DFT results

DFT-LDA gives LaPtSn (space group P-6m2) a cell volume per atom of 23.5 Å³ per atom. In the lab, LaPtSn (Pnma) shows a volume of 23.63 Å³/atom (diffraction).
PBEsol+D3(BJ) predicts that Be2CuGaSe4 (space group I-42m) has a lowest q = 0 optical phonon frequency ν_opt (minus sign if imaginary) of 90.46 1/cm.
HSE06 hybrid DFT gives Na2YAgBr6 (space group R3) a VRH shear modulus G of 4.90 GPa, a VRH-averaged elastic modulus E of 12.93 GPa, a c11 of 24.02 GPa, a c12 of 11.20 GPa, a c13 of 6.21 GPa and a c33 of 15.59 GPa.
vdW-DF gives Au2CaMg (space group P4/mmm) a lowest q = 0 optical phonon frequency ν_opt (minus sign if imaginary) of 57.17 1/cm.
HSE06 hybrid DFT predicts that ZrSiC2 (space group P3m1) has a theoretical VBM–CBM gap of 1.47 eV.
DD-RSH-CAM gives HfMo2O8 (space group P-3m1) (-1.2% biaxial strain in the (0001) plane) a theoretical direct band gap of 6.623 eV.
r2SCAN meta-GGA gives As2LaNi2 (space group I4/mmm) (-0.75% biaxial strain in the (001) plane) a density of states within about 0.2 eV of the Fermi energy of 0.528 states/eV per atom, a strain energy of 0.238 meV atom⁻¹ and an average in-plane normal stress (+ tensile, − compressive) of -0.589 GPa.
r2SCAN+D3(BJ) gives SrCa3S4 (space group P4/mmm) a hole conductivity effective mass (directional harmonic mean) of 0.527 mₑ.
r2SCAN meta-GGA predicts that GeSiSn2 (space group Pmm2) (-1.5% uniaxial strain along [010]) has a first-shell Sn bond distance (max.) of 2.772 Å and an average transverse strain of 0.333 %.
evGW0@r2SCAN gives Ba3Hf2O7 (space group I4/mmm) a theoretical VBM–CBM gap of 5.03 eV.
WC gives H2K2S (space group C2/c) a formation energy of -0.65 eV atom⁻¹.
r2SCAN meta-GGA gives C40 Si2W (-0.5% uniaxial strain along [1-100]) (remark: doubtful: the gap is so narrow that the bands may be crossed or inverted) a theoretical VBM–CBM gap of 0.13 eV. In the lab, Si2W (hexagonal, P6222) shows a band gap of 0.4 eV (film, thermal gap from intrinsic region above 800 K, metastable phase, sheet resistivity vs temperature).
HSE06 hybrid DFT predicts that Ni6WZn (space group P4/mmm) (+1% biaxial strain in the (001) plane) has a cell volume per atom of 11.4 Å³ per atom.
DFT-LDA predicts that MgO (space group Fm-3m) has a cell volume per atom of 9.2 Å³ per atom. Measurements on it find a volume of 9.44 Å³/atom (diffraction).
HSE06 hybrid DFT predicts that Hf2S (space group P63/mmc) (+1.2% biaxial strain in the (10-10) plane) has a strain energy of 4.986 meV atom⁻¹ and an average in-plane normal stress (+ tensile, − compressive) of 3.368 GPa.
HSE06 hybrid DFT gives Co2GeS4 (space group I-42m) (remark: doubtful: it relaxed to a cell whose proportions differ from the given one's by over 8%) a theoretical direct band gap of 3.108 eV, a hole conductivity effective mass (directional harmonic mean) of 1.855 mₑ and a maximum local spin moment of 2.531 Bohr magnetons.